First-principles data

HSE06 run on platinum dioxide (R-3m, rhombohedral) finished: calculated energy gap = 3.13 eV; vs observed: PtO2 (P-3m1): band gap 1.3 eV (film, optical)
r2SCAN run on Sc4Zn2Al5 (P2/m, monoclinic) finished: Sc 3d PDOS at EF (states/eV/Sc atom) = 1.08, Zn 3d PDOS at EF (states/eV/Zn atom) = 0.018, Al 3p PDOS at EF (states/eV/Al atom) = 0.32
r2SCAN run on Ca3AgZn3 (C2/m, monoclinic) finished: Re(ε) at 633 nm = -12, ε″(633 nm) = 9.3
r2SCAN run on MgRh4Zn2Ga (P4/mmm) finished: position of the highest-frequency peak in the gallium NQR spectrum = 0.769 MHz
r2SCAN+rVV10 run on BiSn2Te3 (Immm, orthorhombic) finished: bulk elastic modulus = 48 GPa
r2SCAN run on Y2NiAg (P21/m, monoclinic) finished: R at λ = 450 nm = 52 %, R at λ = 550 nm = 57 %, R at λ = 633 nm = 58 %, R at λ = 650 nm = 58 %
r2SCAN run on BaBePuN3 (P21/m, monoclinic) finished: Pu-projected spin moment magnitude from a calculation with spin-orbit coupling = 2.82 μ_B, net spin moment μS from a spin-orbit calculation = 2.86 μB per formula unit
r2SCAN run on Chevrel phase LiMo6Se8 finished: abs(CQ) for Mo = 1.51 MHz, position of the highest-frequency peak in the molybdenum NQR spectrum = 0.446 MHz
r2SCAN+rVV10 run on NaTlCdTe2 (C2/m, monoclinic) finished: formation energy = -0.63 eV per atom
r2SCAN+rVV10 run on K4Au2IBr (P2/m, monoclinic) finished: abs(CQ) for Br = 11.0 MHz, position of the highest-frequency peak in the bromine NQR spectrum = 6.31 MHz
r2SCAN run on Co4GeAs3 (Pm, monoclinic) finished: C11 = 289 GPa, C12 = 146 GPa, C13 = 108 GPa, C22 = 268 GPa, C23 = 112 GPa, C33 = 255 GPa
r2SCAN+rVV10 run on C15H7BBr4F2N2 (C2/c) finished: calculated Eg (direct) = 1.71 eV